- NbO$_{2}$ [#61]: r2SCAN (remark: doubtful: the cell is unstable against strain in DFT) bulk modulus K 249 GPa [experiment: NbO2 (distorted rutile (alpha), I41/a): bulk modulus = 230 GPa (powder, equation of state from x-ray diffraction)]